Computed values

Within r2SCAN+rVV10, CH3BCl5NSi (space group P21/m) is found to have a calculated E_gap of 5.35 eV.

Sc₂Se₂Te (space group No. 160) was studied in M08-HX, where its calculated E_gap equals 3.20 eV.

Ag₂UO₄ (space group No. 65) was studied in r2SCAN+D3(BJ), where its calculated E_gap equals 0.92 eV.

Within mBJ, Ge₄SSe₃ (space group No. 6) (uniaxial strain ε = -1% along [010]) is found to have a calculated E_gap of 1.24 eV. In the lab, GeS0.25Se0.75 (alloy, Pnma) shows a band gap of 1.27 eV (nanostructure, diffuse reflectance).

Mg₂Cd₄Se₂S₃Te (space group No. 8) (shear strain of +1.8% between the [100] and [010] directions) was studied in evGW@r2SCAN, where its calculated E_gap equals 2.46 eV.

Within LDA, CaIrFeP₂ (space group No. 119) is found to have a calculated E_gap of 0.00 eV.

Within HSE06, YZnAl (space group Imm2) is found to have a calculated E_gap of 0.00 eV.

Within GGA-PBEsol, Cr₄AgZnTe₈ (space group No. 216) is found to have a calculated E_gap of 0.00 eV.

CdZrN2 (space group P3m1) was studied in DD-RSH-CAM, where its calculated E_gap equals 2.41 eV.

C₄H₁₀F₄GeS₂ (space group No. 14) was studied in HISS, where its calculated E_gap equals 6.51 eV.

Mg₂ZnAs₂ (space group No. 72) was studied in HSE06, where its calculated E_gap equals 0.30 eV.

Bi2InS4I (space group C2/m) (-1.5% biaxial strain in the (001) plane) was studied in HSE06, where its calculated E_gap equals 2.08 eV.

Within MS1, 10H-ZnS (shear strain of +2.25% between the [112̄0] and [11̄00] directions) is found to have a calculated E_gap of 2.67 eV. When unstrained ZnS (β (cubic)) is measured, the band gap is 3.6 eV (direct).

Within HSE06, TiRuAs (space group No. 189) is found to have a calculated E_gap of 0.00 eV.

Within LDA, Mg₅Pt₃ (space group No. 65) is found to have a calculated E_gap of 0.00 eV.

LiAuH₂S₂ (space group No. 6) was studied in GGA-PBEsol, where its calculated E_gap equals 0.71 eV.

Within DD-r2SCANH, C₆H₄Br₂O₂S (space group No. 7) (-1% (001) biaxial strain) is found to have a calculated E_gap of 5.52 eV.

W₂TiS₅Te (space group No. 8) (+1% (001) biaxial strain) was studied in HSE06+D3, where its calculated E_gap equals 0.72 eV.

Ti₂Nb₄Mo₈AlAg (space group No. 12) (uniaxial strain ε = +1.6% along [100]) was studied in GGA-PBEsol, where its calculated E_gap equals 0.00 eV.

In₂Ga₂AsSb₃ (space group No. 166) (same cell size and shape as In₂Ga₂PSb₃) was studied in HSE06, where its calculated E_gap equals 0.00 eV.

Within HSE06, Pb2Hg2STe3 (space group P3m1) is found to have a calculated E_gap of 0.36 eV.

Within r²SCAN, HfN (space group No. 189) is found to have a calculated E_gap of 0.00 eV. As measured, HfN (Fm-3m) has a band gap of 0 eV (a metal, no gap).

Ag₁₂In₃Bi (space group No. 229) was studied in BLYP, where its calculated E_gap equals 0.00 eV.

Within LDA, Ta₃O₈ (space group No. 51) (uniaxial strain ε = +0.75% along [010]) is found to have a calculated E_gap of 0.00 eV.

Ge₃Sn₈C (space group No. 156) (+3% (0001) biaxial strain) was studied in WC, where its calculated E_gap equals 0.00 eV.

Cu₂GeSSe₂ (space group No. 36) was studied in HSE06, where its calculated E_gap equals 1.16 eV.

SnGe₄Te₅ (space group No. 8) (under uniaxial strain of +2% in the [100] direction, other dimensions fixed) was studied in PBE0@PBE, where its calculated E_gap equals 1.05 eV.

Gd₆GeTe₃Se₂ (space group No. 12) was studied in HSE06 (remark: not the ground state), where its calculated E_gap equals 0.00 eV.

RbNiO₆I (space group No. 149) (same cell size and shape as KNiO₆I) was studied in GGA-PBEsol, where its calculated E_gap equals 1.27 eV.

Within HSE06+D3, SbF3 (space group P63) (at 4 GPa) is found to have a calculated E_gap of 5.57 eV. Experiment gives SbF3 (Ama2) at ambient pressure an optical gap of 4.3 eV (UV-vis-NIR absorption edge).

CaS₂C₂O₆F₆ (space group No. 148) was studied in GW (G0W0 from HSE06), where its calculated E_gap equals 10.66 eV.

Within HSE06, Mn₆Al₂O (space group No. 164) is found to have a calculated E_gap of 0.00 eV.